DFT results

At the r2SCAN level, Re2NiRu (space group Cmcm) shows a volume of 13.3 Å3/atom.
At the r2SCAN+rVV10 level, FrAgAt2 (space group #119) shows a volume of 44.4 Å3/atom.
At the r2SCAN+rVV10 level, CsZnAuS2 (space group Cmme) shows a volume of 25.6 Å3/atom.
At the r2SCAN+D4 level, SOBr2 (space group #14) shows a volume of 26.8 Å3/atom.
At the r2SCAN+rVV10 level, BiCdO2I (space group #38) shows a volume of 21.5 Å3/atom.
At the r2SCAN+U level, V2OF2 (space group #164) shows a volume of 11.5 Å3/atom.
According to r2SCAN+rVV10, La2NBr2 (space group #166) has a volume of 26.2 Å3/atom.
According to r2SCAN+rVV10, CsHgOBr (space group #63) has a volume of 28.7 Å3/atom.
In the lab, TlErS2 (R-3m) shows a volume of 25.41 Å³/atom (diffraction). According to r2SCAN+rVV10, TlErS2 (space group #166) has a volume of 25.2 Å3/atom.
At the r2SCAN level, LiCd4As3 (space group #44) shows a volume of 24.4 Å3/atom.
In experiments on Sr2NCl (R-3m), the volume is 22.81 Å³/atom (diffraction). According to r2SCAN+rVV10, strontium nitride chloride (space group #166) has a volume of 22.7 Å3/atom.
At the r2SCAN+rVV10 level, CsBiS2 (space group #11) shows a volume of 30.6 Å3/atom.
According to r2SCAN, CaMnC (space group #131) has a volume of 17.3 Å3/atom.
At the r2SCAN level, CdTeO4 (space group P2/c) shows a volume of 12.8 Å3/atom.
According to r2SCAN+rVV10, CuHgTeI (space group #51) has a volume of 30.8 Å3/atom.
According to r2SCAN, K4Cr5Se7S3 (space group #8) has a volume of 23.3 Å3/atom.